First-principles data

HLE17 gives the point defect Bi_Se in SrLaAsSe (R3m) (1 out of 7) a maximum local spin moment of 0.269 Bohr magnetons. In the lab, NbAu2 (P6/mmm) shows a = 4.61, c = 2.72 Å (diffraction). DFT (r2SCAN) predicts that NbAu2 (P6/mmm) has an a-axis lattice constant of 4.664 Å and a c of 2.739 Å.